First-principles data

AFQMC on cohesion (with the RPA's size correction) predicts that monoclinic Be$_{11}$C$_{4}$N$_{2}$ (space group C2/m) has an AFQMC cohesive energy of 5.10 eV per atom and a fraction of the cohesive energy due to electron correlation of 26 %.

PBE+U predicts that MgFeO(AsO4) (space group C2/c) has a volumetric mass density of 3.96 g cm⁻³.

r²SCAN+U gives crednerite (MnCuO$_{2}$) a bulk modulus B of 129 GPa. Measurements on it find a bulk modulus of 116 GPa (monoclinic distorted delafossite, powder, synchrotron XRD in diamond anvil cell).

r²SCAN+rVV10 gives trigonal ordered TaTe$_{0.5}$Se$_{1.5}$ (space group P3m1) a volumetric mass density of 8.48 g cm⁻³, an E$_{compound}$ − E$_{competing}$ phases of 19 meV/atom, a cohesive energy of the solid of 5.29 eV per atom and a density of states at the Fermi energy of 0.40 per eV per atom.

GGA-PBE gives rock-salt LuTe (space group Fm-3m) an atomic volume of 27.6 Å³/atom. Experiment gives LuTe (Fm-3m) a volume of 26.48 Å³/atom (diffraction).

r2SCAN meta-GGA gives Mn2VSe3 (space group R3m) a ΔE$_{f}$ of -0.94 eV per atom.

r2SCAN meta-GGA gives orthorhombic PdHgNa$_{4}$F$_{8}$ (space group Cmmm) a maximum local magnetic moment of 1.36 μ_B, a volume magnetization μ$_{0M}$ of 0.00 T and a min(E$_{non}$-FM) − E$_{FM}$ of -17 meV per magnetic atom.

r²SCAN+U gives rhombohedral Fe$_{2}$MnCoO$_{6}$ (space group R3) an atomic volume of 9.9 Å³/atom.

HSE06 hybrid DFT predicts that BiKF4 (space group P4/mmm) has a calculated direct band gap of 6.60 eV.

r2SCAN meta-GGA predicts that orthorhombic FeCuLu$_{2}$O$_{5}$ (space group Pmn2$_{1}$) has a ΔE$_{f}$ of -2.68 eV per atom.

r²SCAN+rVV10 gives cubic InPb$_{3}$Te$_{4}$ (space group Fm$\bar{3}$m) a ΔE$_{f}$ of -0.44 eV per atom.

GGA-PBE gives cubic RbAu (rubidium auride) (space group Pm$\bar{3}$n) a volumetric mass density of 3.06 g cm⁻³ and a cohesive energy of the solid of 2.06 eV per atom. Experimentally, RbAu (CsCl type, Pm-3m) has a density of 6.78 g/cm³.